DFT-PBEsol predicts that AgCd2GaS4 [Pmn21] has a volume of 22.8 Å³ per atom. Measurements on AgCd2GaS4 (Pmn21) find a volume of 23.30 Å³/atom (293 K, diffraction).
DFT (r2SCAN) gives BaSrPb2S4 [P2/m] (remark: doubtful) a hole mass (harmonic mean over directions) of 0.402 m_e.
PBEsol+DMFT gives V2CrSi6 [C222] a largest lasting moment of a d shell in the paramagnet of 0.281 μB, a largest instantaneous moment of a d shell of 1.884 μB and a mass enhancement of the quasiparticles of 1.237.
DFT-PBEsol gives FeMnAl2 [P4/mmm] a density of 5.687 g/cm³, a mean distance to the nearest neighbour of 2.469 Å, a lattice constant a of 2.851 Å, a lattice constant c of 5.918 Å and a mean distance from the Mn site to its 8 nearest neighbours of 2.568 Å.
DFT (LDA) gives CuPtO3 [R-3] (remark: doubtful: it includes the strain energy of another functional's geometry) a formation energy of -0.80 eV per atom.
DFT-PBEsol predicts that Ir3Al [I4/mcm] (-1% isotropic strain within the (001) plane) has a volume of 13.8 Å³ per atom.
DFT (r2SCAN) gives Pb4Zn3Te7 [R3m] a density of states within about 0.4 eV of the Fermi level of 0.131 states/eV per atom.
DFT-PBEsol predicts that Fe5Si [P-62m] (+1% biaxial strain in the (0001) plane) has a volume of 10.3 Å³ per atom.
DFT (r2SCAN) predicts that LiAlSe2 [I-42d] has a mean electron effective mass of 0.40 electron masses.
WC gives MnFe5Co2 [I4/mmm] (remark: doubtful: it includes the strain energy of another functional's geometry) a formation energy of 0.04 eV per atom.
DFT-PBEsol predicts that WNi4 [I4/m] (-1.5% isotropic strain within the (110) plane) has a density of states within about 0.2 eV of the Fermi level of 0.883 states/eV per atom, an energy relative to the unstrained cell of 6.556 meV/atom and a mean in-plane stress, positive in tension of -6.259 GPa.
DFT (LDA) predicts that MoReIrGe [F-43m] has a volume of 14.5 Å³ per atom.
PBEsol+SOC predicts that MgPtNiIn [F-43m] (+2% uniaxial strain along [111], other dimensions held) has a density of states within about 0.2 eV of the Fermi level of 0.528 states/eV per atom and a mean Fermi velocity of 6.378 10⁵ m/s.
DFT-PBEsol gives ferroelectric perovskite cadmium titanium oxide [Pna21] (-2.25% isotropic strain within the (010) plane) a volume of 10.7 Å³ per atom. In experiments on unstrained CdTiO3 (Pna21), the volume is 11.03 Å³/atom (diffraction).
hybrid DFT (HSE06) predicts that Pb3Hg2Zn3S8 [P3m1] has a calculated band gap of 1.25 eV.
WC gives Nb2AlN [P63/mmc] a density of states within about 0.2 eV of the Fermi level of 0.278 states/eV per atom.